- Ir2In2B (Immm): r²SCAN formation energy per atom -0.29 eV per atom
- SrGeRuO6 (P-31c): r²SCAN total magnetic moment per atom 0.00 μ_B/atom
- Y8SiSe3S4 (R-3m): r²SCAN CIE 1976 lightness 60, colour parameter a* 2, CIE b* 10, C* value in CIELAB color space 11
- NaPtPuO6 (P-31c): r²SCAN calculated E_g 1.01 eV
- Pd12AuSn3 (P4/mmm): r²SCAN density of states at the Fermi energy 0.75 per eV per atom
- Cs3Na2SnP3 (Cmce): r2SCAN+rVV10 shifted to the HSE06 gap n_∞ 2.51, clamped-ion dielectric permittivity ε(∞) 6.32, index of refraction n for 589 nm light 3.02, optical anisotropy Δn in the long-wavelength limit 0.101, birefringence value (Δn) at λ = 589 nm 0.275, threshold energy for direct absorption of 1 per micrometer 2.11 eV
- Mg3Ag8 (C2/m): r²SCAN Ag 4d orbital occupancy per atom 9.9, barycentre of the filled part of the Ag 4d band referenced to the Fermi energy -5.10 eV
- Ba2Au7Ga2 (C2/m): r²SCAN formation energy per atom -0.51 eV per atom
- Tl2RhF6 (P-3m1): r²SCAN magnitude of m_s(Rh) with SOC 0.49 Bohr magnetons
- Cr2NiRh6 (Fmmm): r²SCAN density of states at the Fermi energy 0.91 per eV per atom
- V5Cr4Pd (P4/mmm): r²SCAN wavelength of the reflectance dip 660 nm, dip reflectivity R_dip 50 %
- BaSrCrSnO6 (F-43m): r2SCAN+U formation energy per atom -2.54 eV per atom
- Tl2ErBr5 (C2/c): r2SCAN+rVV10 shifted to the HSE06 gap n_∞ 2.06, clamped-ion dielectric permittivity ε(∞) 4.23, index of refraction n for 589 nm light 2.13, optical anisotropy Δn in the long-wavelength limit 0.033, birefringence value (Δn) at λ = 589 nm 0.041, Abbe value 20
- NiPdGa (Cm): r²SCAN average QTAIM charge of Ni -0.06 e, average QTAIM charge of Pd -0.48 e, average QTAIM charge of Ga 0.54 e
- AgRh2F12 (P-1): r2SCAN+rVV10 principal component of the electric field gradient at the silver site -11.9 ×10²¹ V/m², Ag quadrupolar asymmetry parameter η_Q 0.24, principal component of the electric field gradient at the rhodium site 15.6 ×10²¹ V/m², Rh quadrupolar asymmetry parameter η_Q 0.13
- PdGa5 (P2_1/m): r²SCAN bare conduction-electron plasma energy E_p 5.28 eV, lowest unscreened intraband plasma energy over electric-field directions 4.44 eV, energy of the lowest plasmon mode 14.44 eV, −Re(ε)/Im(ε) at a wavelength of 633 nm 0.07, solar absorptance α_s (opaque) 30 %, visible transmittance T_vis at a film thickness of 10 nm 11 %
- La2CuAu3Si4 (P-4m2): r²SCAN Au 5d orbital occupancy per atom 9.5, barycentre of the filled part of the Au 5d band referenced to the Fermi energy -5.96 eV, Si 3p orbital occupancy per atom 3.0, barycentre of the filled part of the Si 3p band referenced to the Fermi energy -3.58 eV
- Ni7GaSb2As2 (I4/mmm): r²SCAN bulk modulus 129 GPa
- Ca3In2Si3O12 (Ia-3d): r²SCAN average volume per atom 11.7 Å^3/atom [measured: volume 11.74 Å³/atom (diffraction)]
- K2NaGaAs2 (Ibam): r2SCAN+rVV10 K 3p orbital occupancy per atom 6.0, occupied K 3p band centre relative to the VBM -14.56 eV, Ga 4s orbital occupancy per atom 1.1, occupied Ga 4s band centre relative to the VBM -6.24 eV, Ga 4p orbital occupancy per atom 1.9, As 4s orbital occupancy per atom 1.6
- LiGaSiF6 (P312): r²SCAN m_e* 1.10 m₀
- CuC5N2H5I (P-1): HSE calculated E_g 1.61 eV
- Ca2Pt6B (Fm-3m): r²SCAN bulk modulus 170 GPa
- TaNi6Sn (P4/mmm): r²SCAN hyperbolic spectral bandwidth Δ(ħω) 0.00 eV, absorptive part ε_2 of the interband dielectric function averaged from 800 to 2500 nm 50